DFT results

With HSE06+D3, we obtain for BOF (No. 36) a theoretical energy gap of 8.92 eV. Calculations on AuSiP (No. 160) with DFT-HSE06 yield a theoretical energy gap of 1.39 eV. With DFT-PBE, we obtain for K2PdP2 (No. 63) a theoretical energy gap of 1.26 eV. Calculations on Cs2LuAlO4 (No. 82) with DFT-HSE06 yield a theoretical energy gap of 5.00 eV. Calculations on BiSb (No. 62) with DFT-HSE06 yield a theoretical energy gap of 0.00 eV. With DFT-HSE06, we obtain for LaAgPb (No. 186) a theoretical energy gap of 0.00 eV. With DFT-r2SCAN, we obtain for Tl2Mo6Te3S3 (No. 189) (ISPIN = 1) a theoretical energy gap of 0.00 eV. With DFT-r2SCAN, we obtain for KB3O5 (No. 15) a theoretical energy gap of 5.37 eV. With DFT-PBE, we obtain for SmRh5 (No. 191) (remark: 4f levels left out) a theoretical energy gap of 0.00 eV. In the lab, Fe(IO3)3 (P63) shows a band gap of 2.1 eV (powder, optical absorption). With r2SCAN+rVV10, we obtain for Fe(IO3)3 (No. 148) a theoretical energy gap of 2.04 eV. Calculations on LiBaAs (No. 187) with r2SCAN+rVV10 yield a theoretical energy gap of 0.95 eV. With DFT-HSE06, we obtain for Na3ScF6 (No. 14) a theoretical energy gap of 9.32 eV.